At the DFT (PBE) level, AlGa₇PAs₇ (Cm) shows a hole effective mass (harmonic mean over directions) of 0.093 mₑ.
According to GFN1-xTB (tight binding), SiGe (C2/c) has an average volume per atom of 23 Å^3/atom.
According to PBE+D3(BJ), AlB₅P₆ (P6̄2m) (at 4 gigapascals) has a volume change of -9.671 %.
According to DFT (PBE), Nb₃RuCN₂ (I4mm) (at 6 gigapascals) has an average volume per atom of 12 Å^3/atom.
At the DFT (PBE) level, TiWO5 (Pm) (at 7.5 GPa) shows a calculated VBM–CBM gap of 1.3 eV.
According to HSE06@PBE, LaLuTa₂O₈ (C2) (under biaxial strain of +1% in the (001) plane) has a calculated VBM–CBM gap of 5.9 eV.
At the HSE06 hybrid DFT level, AlB₃P₄ (P6̄m2) shows a calculated VBM–CBM gap of 1.0 eV.
At the DFT (PBEsol) level, Zn₆S₂Se₃Te (Cm) shows a calculated direct band gap of 1.063 eV.
According to CHGNet 0.3.0 (machine-learned potential), MgV₂O₄ (I4₁/amd) (under biaxial strain of +0.5% in the (001) plane) has an average volume per atom of 11 Å^3/atom. When unstrained MgV2O4 (Fd-3m) is measured, the volume is 10.66 Å³/atom (diffraction).
According to CHGNet 0.3.0 (machine-learned potential), GeSi₅N₈ (Pm) (uniaxial [100] strain of -1.6%) has an E_strained − E_unstrained of 1.760 meV per atom and a uniaxial stress σ (positive in tension) of -3.139 GPa.
At the DFT (PBEsol) level, CuGaS₂ (P3m1) (under biaxial strain of +1% in the (0001) plane) shows a lattice constant a of 3.788 angstrom, a lattice parameter c of 6.129 angstrom, a density of 4.304 g cm⁻³, a longest S bond length in the first coordination shell of 2.410 angstrom and a relative change in the (0001) interplanar spacing of -0.603 %. In the lab, unstrained CuGaS2 (gallite, I-42d) shows a density of 4.4 g/cm³ (calculated from lattice constants, X-ray cell).
According to PBE0, Na2FeO3 (Cmc21) (+0.5% biaxial strain in the (001) plane) has a largest on-site spin moment of 3.287 μ_B.
At the r2SCAN meta-GGA level, HfTiSn₂S₈ (C2/m) shows an average volume per atom of 23 Å^3/atom.
According to revTPSS, a free-standing 2D crystal of SnGeSe₂ (both in-plane lattice constants changed by +2%) (remark: doubtful) has an IP of 4.8 eV.
According to PET-OMat-S (machine-learned potential), CaCN₂ (R3̄m) (uniaxial [112̄0] strain of +1.2%) has an average volume per atom of 15 Å^3/atom. In experiments on unstrained CaCN2 (R-3m), the volume is 14.54 Å³/atom (diffraction).
At the DFT (PBE) level, V6BiSb (P-6m2) shows a ΔEf of 0.1 eV atom⁻¹.
At the DFT (PBE) level, ScInN₂ (P4/mmm) shows an average volume per atom of 12 Å^3/atom.
According to MACE-MPA-0 (machine-learned potential), MgZnO₂ (P3m1) (ordering with P3m1 symmetry, 17% of pairs unlike) has an average volume per atom of 12 Å^3/atom.
According to PBE+D3(BJ), Mo₄SeS₇ (Cm) (under biaxial strain of +1.5% in the (001) plane) has a lattice constant a of 25.32 angstrom, a lattice constant b of 3.211 angstrom, a lattice parameter c of 5.456 angstrom, a density of 5.282 g cm⁻³, a mean nearest-neighbour distance of 2.406 angstrom and a minimum first-shell distance around Se of 2.521 angstrom.
At the PBE+D3 level, Pb₃Si (P3m1) (remark: without LO-TO splitting) shows a highest-frequency Γ mode without LO–TO splitting of 246 cm-1.
At the DFT (PBE) level, SrCoTeO2 (P4/mmm) shows a total magnetic moment per atom of 0.0 Bohr magnetons per atom.
At the DFT (PBE) level, MnRuO₃ (R3c) (under biaxial strain of -1% in the (0001) plane) shows an average volume per atom of 10 Å^3/atom.
According to PBE+U, TlCrW₂O₈ (P3̄m1) has an average volume per atom of 19 Å^3/atom.
According to GW (G₀W₀@PBE), GeSi₂O₆ (C2) has a calculated direct band gap of 8.061 eV.